First-principles data

Task: estimate the revPBE+D3(BJ) result for In₂SeS (P6̄m2).
Answer: calculated band gap 0.52 eV

Q: What does HSE06@PBE give for CaGa₂P₂ (P6₃/mmc)?
A: The calculated band gap is 0.76 eV.

In the lab, GaF3 (R-3c) shows a band gap of 9.8 eV.
Q: What does GW (G₀W₀@PBE) give for α-GaF₃?
A: The calculated band gap is 9.08 eV.

Task: estimate the LDA result for Mo4Te7S (Cm) (-1.5% biaxial strain in the (001) plane).
Answer: calculated band gap 0.44 eV

Q: What does LDA give for In₃GaSe₂S₂ (P3m1) (biaxial ε∥ = -2.4%, (0001) plane)?
A: The calculated band gap is 0.95 eV.

Q: What does LDA give for Cd2CuO2Cl2 (I4/mmm)?
A: The calculated band gap is 0.00 eV.

Task: estimate the optB88-vdW result for SnBiSbS₄ (I4̄m2) (pressurized to 1 GPa).
Answer: calculated band gap 0.00 eV

Measurements on CdSe (F-43m) find a band gap of 1.7 eV (zincblende, 300 K).
Task: estimate the PBEsol result for zinc-blende CdSe (F4̄3m).
Answer: calculated band gap 0.48 eV

Q: What does vdW-DF give for hexagonal Ni₂In (P6₃/mmc)?
A: The calculated band gap is 0.00 eV.

Q: What does r2SCAN give for InYAl₂N₄ (P4̄2m)?
A: The calculated band gap is 1.73 eV.

Task: estimate the HSE06@PBE result for monoclinic RbTaO3 (C2/m) (+3.6% uniaxial strain along [010], other dimensions held).
Answer: calculated band gap 5.24 eV

In the lab, LiGaO2 (orthorhombic, Pna21) shows a band gap of 5.6 eV.
Task: estimate the mBJ result for alpha-LiGaO₂ (R3̄m).
Answer: calculated band gap 6.55 eV

Task: estimate the PBEsol result for CrMnB₈ (C2/m) (biaxial ε∥ = +0.5%, (001) plane).
Answer: calculated band gap 0.00 eV

Measurements on In0.75Ga0.25P (P63mc) find a band gap of 1.6 eV (nanostructure, 10 K, photoluminescence assigned to band-to-band emission).
Q: What does PBEsol give for In₃GaP₄ (P4̄3m)?
A: The calculated band gap is 0.77 eV.

Q: What does PBE give for Ti₈CN₃ (C222) (pressurized to 12 GPa)?
A: The calculated band gap is 0.00 eV.

Q: What does HSE06@PBE give for In₂GaAlP₂As₂ (P1)?
A: The calculated band gap is 1.21 eV.

Q: What does GFN1-xTB (tight binding) give for GeSi2N4 (P21/m) (-0.5% uniaxial strain along [001])?
A: The calculated band gap is 3.74 eV.

In experiments on Cu0.75Ni0.25 (alloy, Fm-3m), the band gap is 0 eV (metallic, no gap).
Task: estimate the LDA result for NiCu3 (P4/mmm).
Answer: calculated band gap 0.00 eV

Measurements on In0.5Al0.5P (zincblende random alloy, F-43m) find a smallest direct gap of 2.6 eV (film, low-temperature optical absorption).
Task: estimate the PBE result for InAlP2 (P-4m2).
Answer: calculated band gap 1.57 eV

Q: What does GW (G₀W₀@PBE) give for K₂PtSeS (Pmmm) (biaxial ε∥ = -2.4%, (001) plane)?
A: The calculated band gap is 2.37 eV.

Q: What does HSE06 give for a two-dimensional structure of Ga₂TeSe?
A: The calculated band gap is 2.09 eV.

Experiment gives unstrained SiC (cubic, F-43m) a band gap of 2.39 eV (300 K).
Q: What does HSE06@PBE give for 3C-SiC (F4̄3m) (uniaxial [001] strain of +1%)?
A: The calculated band gap is 2.20 eV.

When SnS (Pnma) is measured, the band gap is 1.1 eV (herzenbergite, indirect).
Q: What does TASK give for SnS (Pnma) (remark: doubtful: the k-points may have missed a band edge, or a crossing of bands)?
A: The calculated band gap is 1.10 eV.

Task: estimate the PBE result for IrNi₇Si₈ (Cm) (pressurized to 6 GPa).
Answer: calculated band gap 0.00 eV